| Compound | Symmetry | Case | Method | Theoretical smallest direct gap [eV] | expt. |
|---|---|---|---|---|---|
| Zr2TiGeO8 | Cm, no. 8 | (010) biaxial strain, ε_∥ = -3.6%, ε_⊥ = 0 | DFT (PBEsol) | 3.178 | - |
| zinc blende BeS | F-43m, no. 216 | -2% [001] uniaxial strain | GW (G0W0@LDA) | 7.172 | - |
| GeSi11 | Pmm2 | - | GFN1-xTB (tight binding) | 0.531 | - |
| HfSnSi2O8 | I-4m2 | - | DFT (PBE) | 2.616 | - |
| fluorite-type SrCl2 | - | - | PBE0@PBE | 7.625 | band gap 7.5 eV (Cl K and L2) |
| B2 CsCl | - | -0.75% (111) biaxial strain | GW (G0W0@PBE) | 7.950 | unstrained CsCl (CsCl type, Pm-3m): band gap 8.3 eV (mostly low-temperature values) |
| CaPbZr2O6 | P4/mmm, no. 123 | - | DFT-LDA | 2.944 | - |
| Pb2ZrTiO6 | I4mm, no. 107 | - | HSE06 hybrid DFT | 3.833 | - |
| InAlPSb | Pmm2, no. 25 | - | r2SCAN meta-GGA | 0.617 | - |
| ordered Hf0.5Zr0.5O2 | Pc, no. 7 | -1% (001) biaxial strain | HSE06@PBE | 6.246 | - |
| anatase (TiO2) | - | - | TASK | 3.305 | smallest direct gap 3.98 eV (anatase, experiment quoted from earlier work) |
| WS2 | P6_3/mmc, no. 194 | +3% [1-100] uniaxial strain | DFT-LDA | 1.659 | unstrained WS2 (P63/mmc): smallest direct gap 2.0 eV (300 K, A exciton transition energy, exciton binding not added) |